DFT results

β-Co₂SiO₄ by r2SCAN+U => average volume per atom 9.9 Å^3/atom [lab value: volume 9.87 Å³/atom (diffraction)]